r2SCAN predicts that Mo₄AlGeC₂ [P6̄m2] has a cell volume per atom of 13.3 Å³/atom.
r²SCAN+U predicts that Ca₂Mo₃O₈ [P6₃mc] has a cell volume per atom of 13.8 Å³/atom.
r²SCAN+U gives TlSrUBr₆ [P3̄1c] a cell volume per atom of 40.4 Å³/atom.
r²SCAN+rVV10 gives CmS₂Br₂ [C2/m] a cell volume per atom of 34.3 Å³/atom.
r²SCAN+rVV10 gives K₄Ba₂GeP₄ [Cc] a cell volume per atom of 30.9 Å³/atom.
r2SCAN predicts that YAuOTe [P4/nmm] has a cell volume per atom of 20.3 Å³/atom.
r2SCAN predicts that Pu2PON [P3m1] has a cell volume per atom of 16.8 Å³/atom.
r2SCAN predicts that BaNi₂Sn₂ [C2/m] has a cell volume per atom of 23.3 Å³/atom.
r²SCAN+rVV10 gives Rb2KGaBr4 [P2/m] a cell volume per atom of 36.1 Å³/atom.
r2SCAN gives TiIrSn [Cm] a cell volume per atom of 18.8 Å³/atom.
r2SCAN predicts that BaLaMg₆ [Amm2] has a cell volume per atom of 30.1 Å³/atom.
As measured, Ti3Pt5 (Ibam) has a volume of 15.21 Å³/atom (diffraction). r2SCAN predicts that Ti3Pt5 [Fmmm] has a cell volume per atom of 15.3 Å³/atom.